FeCdIn8 in C222; DFT-PBE; computed band gap Eg: 0.00 eV
V2MgO6 in C2/m, under 10 GPa pressure; HSEsol; computed band gap Eg: 4.07 eV
CdZnTe2 in R3m, at 1 GPa; DFT-PBEsol; computed band gap Eg: 0.80 eV
AlGa2P3 in P3m1, -1% strain applied along the [0001] axis; PBE0@PBE; computed band gap Eg: 2.82 eV
BaSrF2Cl2 in Imma, +1.5% uniaxial strain along [001], other dimensions held; DFT-r2SCAN; computed band gap Eg: 6.21 eV
ordered Mo0.5W0.5SSe in P3m1; PBE+D3(BJ); computed band gap Eg: 0.38 eV; vs lab value: Mo0.5W0.5SSe (alloy, P63/mmc): optical gap = 1.74 eV (nanostructure, UV-Vis absorbance)
TiPbO3 in I4/mcm, under 8 GPa pressure; BLYP; computed band gap Eg: 1.62 eV
SF4 in P2_12_12_1; HSE06@PBE; computed band gap Eg: 6.48 eV
BVO4 in I-4, at 2 GPa; DFT-r2SCAN; computed band gap Eg: 3.29 eV
LaYPt4Ga4 in P4mm; DFT-r2SCAN; computed band gap Eg: 0.00 eV
TiBaO3 in Pm-3m, lattice fixed to that of BaZrO3; GW (G0W0 from PBEsol); computed band gap Eg: 2.57 eV; vs lab value: unstrained TiBaO3 (Pm-3m): band gap = 3.41 eV (thermal gap from high-temperature equilibrium conductivity (above 600 C), conductivity minimum vs PO2)
NiCoRu in I4mm; DFT (LDA); computed band gap Eg: 0.00 eV
CuCoAl2 in P4/mmm, lattice fixed to that of Ti2CoCu; WC; computed band gap Eg: 0.00 eV
TaCrN2 in P4/mmm, spin-paired calculation; DFT (LDA); computed band gap Eg: 0.00 eV
Ta2AlLaO8 in P2; PBE0; computed band gap Eg: 5.85 eV
AlIn2P2As in P3m1; GW (G0W0 from LDA); computed band gap Eg: 0.88 eV
ZrTiN2 in P-6m2; DFT-HSE06; computed band gap Eg: 0.00 eV
NiAsS in Immm; DFT-PBEsol; computed band gap Eg: 0.00 eV
SnO in Pmn2_1, [001]–[100] shear strain: +0.75%; r2SCAN+D3(BJ); computed band gap Eg: 1.58 eV; vs lab value: unstrained SnO (P4/nmm): band gap = 0.7 eV
RuZrSr2O6 in P4/mbm, -1% strain applied along the [110] axis; optB88-vdW; computed band gap Eg: 0.00 eV
Cs2Pt3S2Se2 in Fmm2, +1.5% uniaxial strain along [100]; HSE06@PBE; computed band gap Eg: 2.40 eV
ordered Ba0.5Sr0.5Hf0.5Zr0.5O3 in P4_2/mmc; DFT-PBE; computed band gap Eg: 3.47 eV
GaSBr in Pmmn, on the lattice of CrSBr; vdW-DF-C09; computed band gap Eg: 1.01 eV
rhombohedral Bi2Se3 in R-3m; GW (G0W0 from PBE); computed band gap Eg: 0.40 eV; vs lab value: band gap = 0.3 eV (298 K)
Sc2BiTiO6 in R32, under 6 GPa pressure; AM05+U; computed band gap Eg: 0.00 eV
AlGa2PAs2 in Imm2, biaxially strained by +0.5% in the (001) plane; HSE06@PBE; computed band gap Eg: 1.80 eV
ordered GeS0.75Se0.25 in C2/m; DFT-PBE; computed band gap Eg: 0.00 eV
LuLaF6 in P2/m; HSE06@PBE (remark: doubtful: the result may have an error that comes from the set-up or the analysis); computed band gap Eg: 11.09 eV
PbBrI in P3m1, -0.8% biaxial strain in the (0001) plane; r2SCANh; computed band gap Eg: 3.30 eV
MgZnTe2 in P3m1, -0.8% biaxial strain in the (0001) plane; HSE03; computed band gap Eg: 2.08 eV
TaLiO3 in R-3c, under 8 GPa pressure; DFT-PBEsol; computed band gap Eg: 3.37 eV; vs lab value: TaLiO3 (R3c) at ambient pressure: band gap = 4.71 eV (UV absorption edge)
CdCsF2I in Pmmm; PBE0@PBE; computed band gap Eg: 3.92 eV